| compound | space group | method | calculated band gap [eV] | experiment |
|---|---|---|---|---|
| trigonal MgZn2O3 | P3m1, no. 156 | r2SCAN0 | 3.92 | MgZn2O3 (alloy, P63mc): band gap = 3.99 eV (film, optical transmission) |